crystal	symmetry	system	expt.	theory	remark	result
Rh₃Ni₃Ru₂Al₈	#123	-	-	r²SCAN+SOC	-	V/N 13 A^3/atom
TaV₂Rh₃Ni₆	#12	-	-	DFT-r2SCAN	-	density of states N(E) averaged over approximately E_F ± 0.4 eV 0.843 states/eV per atom
ScAsS	#129	-	-	PET-OMat-S (machine-learned potential)	-	G_H 52.31 GPa; polycrystalline Young's modulus (Hill) 131.3 GPa; c11 170.8 GPa; c12 77.14 GPa; c13 37.10 GPa; c33 165.2 GPa
Hf₂N₂Se	#194	-	-	MS0	-	enthalpy of formation -1.8 eV/atom
Mo3VSe3Te5	P3m1	-	-	r²SCAN+rVV10	-	V/N 24 A^3/atom
ordered Co₂Si₀.₅Ge₀.₅	#31	at the lattice parameters of Ru₄SiGe	-	TASK	-	net magnetization 1.0 μB per atom
Ca₃Ga	#123	-	-	DFT-r2SCAN	without LO-TO splitting	highest Γ-point phonon frequency 166 cm^-1
Hf₃Sn	#221	-	-	DFT (LDA)	-	enthalpy of formation -0.3 eV/atom
Hf₂Sn₃Te₁₀	#164	biaxial ε_∥ = -1%, (0001) plane	-	HSE06+D3(BJ)	-	density of states N(E) averaged over approximately E_F ± 0.4 eV 0.191 states/eV per atom
Ti₃Cu₄	#139	biaxial ε_∥ = +2.4%, (001) plane	unstrained Ti3Cu4 (I4/mmm): ordered moment = 0.17 μB (single crystal, for Ti, 5 K, single-crystal neutron diffraction)	PBEsol+SOC	-	density of states N(E) averaged over approximately E_F ± 0.2 eV 0.541 states/eV per atom; maximum atom-resolved spin moment 0.259 Bohr magnetons; largest single-atom μ_orb (magnitude) 0.003 Bohr magnetons
K₂CuAuCl₆	#139	-	-	DFT-r2SCAN	-	computed min. direct gap 0.293 eV
CaNiSi2	P63/mmc	-	-	DFT-r2SCAN	-	density of states N(E) averaged over approximately E_F ± 0.2 eV 0.293 states/eV per atom; total energy with respect to the Cmcm structure 14.98 meV/atom
GeSi5	P3m1	-1.2% uniaxial strain along [11-20]	-	DFT-PBEsol	-	energy relative to the unstrained structure 1.547 meV/atom; uniaxial tensile stress (negative in compression) -2.002 GPa
BiNbO4	Cmc21	+0.75% biaxial strain in the (001) plane	-	DFT-r2SCAN	-	harmonic average of the effective mass of holes over crystal directions 1.430 m₀; energy relative to the unstrained structure 1.035 meV/atom; half-trace of the in-plane stress tensor (compression negative) 1.876 GPa
Mn₂SnAl	#123	-	-	HLE17	-	net magnetization 1.6 μB per atom
GeSi₆C₃	#160	3 GPa	-	rev-vdW-DF2	-	computed bandgap 0.0 eV